Calculated properties

rutile VO₂ (space group #136) / r2SCAN+D3(BJ) / volume: 9.6 Å³/atom; vs experiment: volume 9.77 Å³/atom (diffraction)
Fe₃Ge (space group #221), (001) in-plane biaxial strain of +2% / MACE-MPA-0 (machine-learned potential) / volume: 12.3 Å³/atom; vs experiment: unstrained Fe3Ge (P63/mmc): volume 12.21 Å³/atom (diffraction)
Cu2AlGaO4 (space group P-6m2) / DFT (LDA) / volume: 10.1 Å³/atom
GaAlBAs₃ (space group #8) / SCAN / volume: 19.5 Å³/atom
ordered CdS₀.₂₅Se₀.₅Te₀.₂₅ (space group #121) / AM05 / volume: 28.6 Å³/atom
AlSCl (space group #160), under uniaxial strain of +1.6% in the [112̄0] direction / PET-OMAD-S+D3(BJ) (machine-learned potential) / volume: 22.1 Å³/atom
TiRhCu₂ (space group #139), under uniaxial strain of +1.5% in the [100] direction / DFT (PBEsol) / volume: 12.8 Å³/atom
Cu2TlIn5P4S4 (space group I-42m) / DFT (r2SCAN) / volume: 23.6 Å³/atom
TiCoGe (space group #62) / PET-OMat-S (machine-learned potential) / volume: 13.9 Å³/atom
wurtzstannite Cu₂HgGeS₄, pressurized to 4 GPa / SevenNet-l3i5 (machine-learned potential) / volume: 19.4 Å³/atom; vs experiment: Cu2HgGeS4 (I-42m) at ambient pressure: volume 19.84 Å³/atom (diffraction)
ordered In₀.₅Ga₀.₅As₀.₅Sb₀.₅ (space group #123) / DFT (LDA) / volume: 22.4 Å³/atom
NiBi2O6 (space group P42/mnm), no spin / DFT (PBEsol) / volume: 12.7 Å³/atom
Fe₃Pb (space group #194) / DFT (r2SCAN) / volume: 15.3 Å³/atom
Lu₃Sc₃Al₂N (space group #42) / DFT (r2SCAN) / volume: 20.7 Å³/atom
CdAl4SbAs3Se (space group Pm) / DFT (PBEsol) / volume: 25.0 Å³/atom
Ag₂MgGeS₄ (space group #121) / PBEsol+D3 / volume: 18.2 Å³/atom
Ti₂In₃ (space group #43) / DFT (r2SCAN) / volume: 20.1 Å³/atom
Ir₂Ag₃Cu₂ (space group #12) / MACE-MPA-0 (machine-learned potential) / volume: 15.3 Å³/atom
Ca2CrAs3 (space group P-1) / GAM (remark: doubtful: it relaxed to a cell whose proportions differ from the given one's by over 8%) / volume: 24.2 Å³/atom
ordered Mg₀.₂₅Zn₀.₇₅Se₀.₅Te₀.₅ (space group #156) / DFT (r2SCAN) / volume: 26.8 Å³/atom
CrTe₅ (space group #65) / SevenNet-0 (machine-learned potential) / volume: 30.8 Å³/atom
BaTiAs₂O₈ (space group #147), (0001) in-plane biaxial strain of +3% / hybrid DFT (HSE06) / volume: 15.2 Å³/atom
Sn₁₃C (space group #119), pressurized to 1 GPa / DFT (PBEsol) / volume: 31.0 Å³/atom
Zr5GaGe2 (space group I4/mcm) / DFT (r2SCAN) / volume: 19.8 Å³/atom